First-principles data

| Compound | Space group | Case | Method | Remark | Calculated smallest direct gap [eV] | measured |
|---|---|---|---|---|---|---|
| WMoSe4 | P-3m1 | at 1.5 gigapascals | LDA | - | 1.310 | WMoSe4 (alloy, P63/mmc) at ambient pressure: smallest direct gap = 1.56 eV (optical absorption at room temperature) |
| InGa3Te2Se2 | P3m1 | +2% uniaxial strain along [0001], other dimensions held | PBE+D3(BJ) | - | 0.213 | - |
| GaInO3 | P63/mmc | cell parameters taken from ScInO3 | PBE | - | 0.823 | unstrained GaInO3 (β-Ga2O3 type, C2/m): band gap = 3.3 eV (approximate) |
| K2BaSi4 | Ima2 | - | PBE0 | - | 2.436 | - |
| Al7P6As | Cm | - | PBE0 | - | 3.173 | - |
| YScAl2N4 | Cmmm | at 8 gigapascals | PBE | - | 0.748 | - |
| Na2La2Ti3O10 | I4/mmm | at 4 GPa | r2SCAN | - | 2.646 | Na2La2Ti3O10 (I4/mmm) at ambient pressure: band gap = 3.5 eV (powder) |
| GaAl2P3 | P3m1 | (11-20)-plane biaxial strain: -0.5% | PBE | - | 2.140 | - |
| MgSnO2 | P4mm | - | LDA+U | - | 1.993 | - |
| cubic BaTiO3 | Pm-3m | - | HSE06 | - | 3.124 | band gap = 3.41 eV (thermal gap from high-temperature equilibrium conductivity (above 600 C), conductivity minimum vs PO2) |
| Li2TaNbO6 | R-3 | shear strain of +2.25% between the [11-20] and [1-100] directions | HSE06@PBE | - | 4.809 | - |
| Mo4Te7S | Cm | +3% biaxial strain in the (001) plane | HSE06@PBE | - | 1.219 | - |
| SnSiC2 | P63mc | - | PBEsol | - | 2.218 | - |
| NaAgO | F-43m | (001)-plane biaxial strain: -2% | PBE0 | - | 0.819 | - |
| strontium titanium trioxide | Amm2 | +2% equibiaxial strain in (010), other strain components zero | GW (G0W0 from PBEsol) | - | 4.355 | unstrained SrTiO3 (cubic perovskite): smallest direct gap = 3.75 eV (Γ-Γ) |
| WMoSTe3 | P3m1 | - | HSE06@PBE | - | 1.129 | - |
| LuF3 | P-3m1 | -1.2% uniaxial strain along [0001] | GW (G0W0 from PBE) | doubtful | 7.534 | - |
| cubic perovskite lead hafnium oxide | - | initial space group: Pm-3m | HSE06 | - | 3.533 | PbHfO3 (perovskite, Pbam): band gap = 3.4 eV (optical measurement) |
| CdSnF6 | R-3 | (0001)-plane biaxial strain: +4.5% | WC | - | 3.732 | - |
| zinc telluride | - | - | LDA | - | 1.379 | band gap = 2.26 eV |
| CsLaS2 | R-3m | +2% biaxial strain in the (0001) plane | PBEsol | - | 2.519 | - |
| scheelite-type NaO4I | - | - | r2SCAN | - | 2.753 | - |
| CSi3O8 | Cmmm | - | HSE06@PBE | - | 4.146 | - |
| normal spinel magnesium orthostannate | - | - | HSE06@PBE | - | 3.530 | - |